Calculated properties

perovskite MgGeO3 [Pnma]; r2SCAN+rVV10; mean atomic volume: 9.1 Å3/atom; vs measured: MgGeO3 (C2/c): volume 10.88 Å³/atom (293 K, diffraction)
ZrSn2S4Se2 [Cm, monoclinic]; r2SCAN+D3(BJ); mean atomic volume: 24.3 Å3/atom
BSi2P [I-42d, tetragonal], -1.2% uniaxial strain along [100]; DFT-LDA; mean atomic volume: 14.8 Å3/atom
Au3TaS4 [P-43m, cubic]; DFT-LDA; mean atomic volume: 24.6 Å3/atom
Sr2K2NiO2S2 [I4/mmm, tetragonal]; r2SCAN+rVV10; mean atomic volume: 19.5 Å3/atom
Zn2MgAl2 [I4/mmm, tetragonal]; DFT (PBEsol); mean atomic volume: 17.4 Å3/atom
MoAl4 [I4/m]; HISS+SOC; mean atomic volume: 14.9 Å3/atom
SrCaZnGa [F-43m, cubic]; HSEsol; mean atomic volume: 26.4 Å3/atom
θ-tantalum nitride [P-6m2, hexagonal], +1.5% biaxial strain in the (10-10) plane; MS-B86bl; mean atomic volume: 11.0 Å3/atom; vs measured: unstrained TaN (P-6m2): volume 10.78 Å³/atom (diffraction)
Ba2CaWO6 [C2/m]; r2SCAN meta-GGA; mean atomic volume: 14.8 Å3/atom; vs measured: Ba2CaWO6 (I4/m): volume 14.81 Å³/atom (diffraction)
Y2Ir2Cu [Immm, orthorhombic], -1.5% uniaxial strain along [010]; HSE06 hybrid DFT; mean atomic volume: 19.5 Å3/atom
La4Au2Zn5Ag [Fmm2, orthorhombic]; HSE06 hybrid DFT; mean atomic volume: 23.7 Å3/atom
Ni2Sn [Fd-3m, cubic]; r2SCAN meta-GGA; mean atomic volume: 13.7 Å3/atom
alpha-tin, -3% uniaxial strain along [110]; DFT (PBEsol); mean atomic volume: 34.4 Å3/atom; vs measured: unstrained Sn (Fd-3m): volume 34.19 Å³/atom (diffraction)
Sr2SnO3Se [Ama2, orthorhombic]; HSE06 hybrid DFT; mean atomic volume: 20.7 Å3/atom
InCu [Pmma, orthorhombic]; r2SCAN meta-GGA; mean atomic volume: 17.2 Å3/atom
Hf3TaCN3 [P4/mmm]; DFT-LDA; mean atomic volume: 11.1 Å3/atom
chalcopyrite MgSiP2 [I-42d], +2% uniaxial strain along [100]; DFT (PBEsol); mean atomic volume: 20.8 Å3/atom; vs measured: unstrained MgSiP2 (I-42d): volume 20.65 Å³/atom (diffraction)
33R-silicon carbide, +1% biaxial strain in the (11-20) plane; DFT (PBEsol); mean atomic volume: 10.5 Å3/atom; vs measured: unstrained SiC (P3m1): volume 10.34 Å³/atom (diffraction)
Pd [Fm-3m], +1.6% biaxial strain in the (110) plane; mBEEF; mean atomic volume: 14.9 Å3/atom; vs measured: unstrained Pd (Fm-3m): volume 14.75 Å³/atom (diffraction)
CoAl7 [P2/m, monoclinic]; HSEsol+SOC; mean atomic volume: 14.7 Å3/atom
kotulskite (PdTe) [P63/mmc]; PET-OMat-S (machine-learned potential); mean atomic volume: 22.0 Å3/atom; vs measured: volume 21.17 Å³/atom (diffraction)
In3Al2N4Sb [R3m, rhombohedral]; vdW-DF2; mean atomic volume: 18.3 Å3/atom
Hf2WB2 [P4/mbm, tetragonal]; revTPSS; mean atomic volume: 13.1 Å3/atom